Computed values

KU2Se6 (potassium uranium selenide) (Immm) by DFT (PBEsol) => lattice constant a 3.932 Å, lattice constant b 5.484 Å, lattice constant c 21.51 Å [experiment: a = 4.059, b = 5.558, c = 21.683 Å (153 K, diffraction, on the paper's own axes)]
intermetallic Ti2NiPd5 (I4/mmm) by EAM (force field) => bulk modulus 139 GPa
5H-CaAlSi (P-6m2), Ge substituting for Si (site 3 of 3), 1 in 20 by r²SCAN+SOC => density of states within about 0.4 eV of the Fermi level 0.317 states/eV per atom
Nb3N (niobium nitride) (Pnma), (100) face, 11.0 Å thick by DFT (PBEsol) => work function 3.72 eV
BaPd4SnP2 (barium palladium tin phosphide) (P4/mmm) by r2SCAN meta-GGA => lattice constant a 4.080 Å, lattice constant c 9.842 Å
TaTi3C4 (tantalum titanium carbide) (Pm-3m), B atom occupying a C lattice site (next to 2 Ta and 4 Ti), 1 out of 16 by r2SCAN meta-GGA => lattice constant a 4.375 Å, mean distance from the doped site to its 6 nearest neighbours 2.214 Å, change in volume per atom 0.647 %
V2AlN (vanadium aluminum nitride) (R-3m), neutral vacancy on the Al sublattice, 28-atom host supercell by r2SCAN meta-GGA => mean outward shift of the defect site's first shell of neighbours 0.007 Å, largest shift of a host atom 0.034 Å
Y2Sc4InN7 (C2/m) by HSEsol => calculated widest gap near the Fermi level 1.440 eV, calculated gap between filled and empty levels 1.440 eV
intermetallic VWPd4 (P4/mmm) by N12 (remark: doubtful: it includes the strain energy of another functional's geometry) => formation energy -0.13 eV per atom
Ti3GaAl2 (C2/m), (100) surface, 8.4 Å film by DFT (PBEsol) => work function 4.00 eV
Ta9Nb2 (C2/m), (100) surface, 7.7 Å film by HSE06 hybrid DFT (remark: doubtful: it includes the strain energy of another functional's geometry) => surface energy 2.89 J/m²
Cs2LiRhCl6 (cesium lithium rhodium chloride) (P-3m1) by r2SCAN meta-GGA => calculated widest gap near the Fermi level 2.114 eV, calculated gap between filled and empty levels 2.114 eV
YBa2O3F (P4/nmm), Sr atom occupying a Ba lattice site (5-fold site), 1 out of 8 by DFT-LDA (remark: doubtful: it includes the strain energy of another functional's geometry) => substitution energy 0.07 eV
CsNaMg2Sb2 (P4mm), neutral Na vacancy, 24-atom cell, from the pure elements by r²SCAN+D3(BJ)-ATM => formation energy 1.56 eV
Fe3Ge2 (C2/m), Os substituting for Fe, 1 in 18 by r2SCAN meta-GGA => density of states within about 0.4 eV of the Fermi level 0.464 states/eV per atom, spin polarisation near the Fermi level -13.53 %, net spin moment of the cell 39.04 μB, largest spin moment on one atom 2.533 μB
Zr5Sn3Si (zirconium tin silicide) (P6_3/mcm), As atom occupying a Si lattice site, 1 out of 4 by r²SCAN+D3(BJ) => density of states within about 0.4 eV of the Fermi level 0.519 states/eV per atom
thallium cadmium chloride (Imma), Hg atom occupying a Tl lattice site, 1 out of 6 by r2SCAN meta-GGA => lattice constant a 7.327 Å, lattice constant b 10.14 Å, lattice constant c 7.285 Å, mean distance from the doped site to its 5 nearest neighbours 3.024 Å, change in volume per atom -1.028 %
Zr4RhGe (zirconium rhodium germanide) (I422) by SevenNet-0 (machine-learned potential) => volume 20.1 Å³ per atom
intermetallic LaAu2Ag2 (I4/mmm) by r2SCAN meta-GGA => formation energy -0.49 eV per atom
LaAuZn2Si (C2), Ge substituting for Si, 1 in 5 by HSE06 hybrid DFT (remark: doubtful: it includes the strain energy of another functional's geometry) => substitution energy -0.08 eV
PbTe2 (lead telluride) (Pa-3), (001) face, 15.3 Å thick by WC => electron affinity 3.63 eV
(110) intermetallic Nb8Rh surface (I4/mmm), 20.5 Å thick by r²SCAN+rVV10 => density of states within about 0.2 eV of the Fermi level 0.870 states/eV per atom
(10-10) intermetallic MgYTl surface (P-62m), 12.9 Å thick by r2SCAN meta-GGA => work function 3.40 eV
Ga4In2N5As (P3), neutral vacancy on the N sublattice (next to 3 Ga and 1 In), 36-atom host supercell by DFT (PBEsol) (remark: doubtful) => net spin moment of the cell 0.389 μB, largest spin moment on one atom 0.015 μB
(100) intermetallic Ir4Ni surface (I4/m), 11.9 Å thick by r2SCAN meta-GGA => density of states within about 0.2 eV of the Fermi level 1.201 states/eV per atom
Hf2N2O (P21/m), (010) surface, 5.1 Å film by r2SCAN meta-GGA => surface energy 2.17 J/m²
Sc3VO6 (scandium vanadium oxide) (R-3), Hf atom occupying a vanadium lattice site (site 2 of 2), 1 out of 4 by WC => net spin moment of the cell 7 μB, largest spin moment on one atom 2.129 μB
Mg4HgCd3S2Se6 (Cm) by WC (remark: doubtful: it includes the strain energy of another functional's geometry) => energy of mixing from Cd2Mg2SSe3 and Hg2Mg2SSe3 in the P3m1 structure -1.276 meV/atom
Hf2Zr2C3 (hafnium zirconium carbide) (P-1) by HSE06 hybrid DFT => density of states within about 0.4 eV of the Fermi level 0.267 states/eV per atom
PtCoGe (platinum cobalt germanide) (P3m1) by SevenNet-l3i5 (machine-learned potential) => lowest optical phonon at the zone centre (negative if imaginary) 65.17 cm⁻¹
HfTiCN (Pmm2), neutral Hf-on-Ti antisite defect (next to 4 C and 2 N), 32 atoms per supercell, pure elements as reference by DFT (PBEsol) => formation energy -0.20 eV
NpCo2Si2 (I4/mmm), Al substituting for Si, 1 in 10 by DFT (PBEsol) (remark: not the ground state) => density of states within about 0.4 eV of the Fermi level 1.691 states/eV per atom, spin polarisation near the Fermi level 62.33 %, net spin moment of the cell 18.7 μB, largest spin moment on one atom 3.172 μB